| Crystal | Symmetry | System | Functional | Remark | Result | measured |
|---|---|---|---|---|---|---|
| HfO2 | Pca21 | (100) surface, 5.3 Å film | rev-vdW-DF2 | - | CBM depth below vacuum 3.49 eV | HfO2 (phase not stated): electron affinity = 2.7 eV |
| ordered Ga₀.₅Al₀.₅N | P3m1 | - | PBEsol | - | average volume per atom 10.9 A^3/atom | - |
| SnGe | F-43m | In substituting for Sn, 1 in 16 | AM05 | doubtful | DOS near EF (about ±0.4 eV) 0.123 states/eV per atom | - |
| ordered Rb₀.₅K₀.₅H (11-20) surface | R-3m | 4.1-Å-thick slab | PBE | - | geometric slab thickness excluding atomic radii 2.083 angstrom; minimum atomic pair distance r_min 2.583 angstrom | - |
| Ge (germanium) | Ia-3 | As_Ge center, 1/32 substitution | optB86b-vdW | doubtful: it includes the strain energy of another functional's geometry | ΔE_sub 0.21 eV | - |
| monoclinic InGaO3 | C2/m | (100) surface, 12.7 Å film | PBE | doubtful: it includes the strain energy of another functional's geometry | E_surf 0.45 J/m² | - |
| Ta4Nb2CN5 | Pm | neutral Nb vacancy (6-fold site), 24-atom cell, from the pure elements | SevenNet-0 (machine-learned potential) | - | formation energy 3.20 eV | - |
| Na₃HF₂ (001) surface | C2/m | 19.0-Å-thick slab | LDA | - | CBM depth below vacuum 0.93 eV | - |
| wurtzite lithium iodide | - | - | PBE | - | unit-cell parameter a 4.575 angstrom; length of lattice vector c 7.414 angstrom | LiI (P63mc): a = 4.514, c = 7.311 Å (film, X-ray diffraction) |
| Al₃Cu₂Ir | Cmmm | - | r²SCAN | - | DOS near EF (about ±0.2 eV) 0.221 states/eV per atom | - |
| Pb3S2Se | I4/mmm | P substituting for S, 1 in 10 | PBE | - | ΔE_sub 1.78 eV | - |
| In₂Au | - | film, in (111) orientation,, t ≈ 11 Å, outermost In atoms replaced with Sn | LDA | doubtful | DOS near EF (about ±0.2 eV) 0.393 states/eV per atom | - |
| LaIrSi3 | I4mm | neutral Ir-on-La antisite, 25-atom cell | r²SCAN | - | DOS near EF (about ±0.4 eV) 0.292 states/eV per atom | - |
| Ca4ZnO5 | I4/m | (110) surface, 15.9 Å film | PBE | - | ionization potential 3.61 eV | - |
| VTi₅C₆ (010) surface | C2/m | 13.6-Å-thick slab | PBE | - | WF 3.35 eV | - |
| MoGeSi | I4mm | - | PBE | - | DOS near EF (about ±0.2 eV) 0.120 states/eV per atom | - |